Task: estimate the DFT-r2SCAN result for Y2Hf3N6 (C2/m, no. 12).
Answer: average volume per atom 13.8 A^3/atom

Task: estimate the DFT-PBEsol result for Tm6ZnSb2 (P-62m).
Answer: average volume per atom 25.3 A^3/atom

Task: estimate the DFT-r2SCAN result for ordered GeTe0.4S1.6 (P-4, no. 81).
Answer: average volume per atom 37.7 A^3/atom

Task: estimate the r2SCAN+U result for Sr2MnO3 (Pnma).
Answer: average volume per atom 15.4 A^3/atom

Q: What does r2SCAN+rVV10 give for NdFeSi (P4/nmm, no. 129)?
A: The average volume per atom is 19.4 A^3/atom.

Task: estimate the DFT-r2SCAN result for CoPO4 (Cmcm, no. 63) (non-spin-polarized).
Answer: average volume per atom 9.4 A^3/atom

Experimentally, TaCr2 (P63/mmc) has a volume of 14.11 Å³/atom (diffraction).
Task: estimate the DFT-PBEsol result for C15 TaCr2.
Answer: average volume per atom 13.4 A^3/atom

Q: What does r2SCAN+U give for ordered W0.5Mo0.5O3 (P3, no. 143)?
A: The average volume per atom is 14.9 A^3/atom.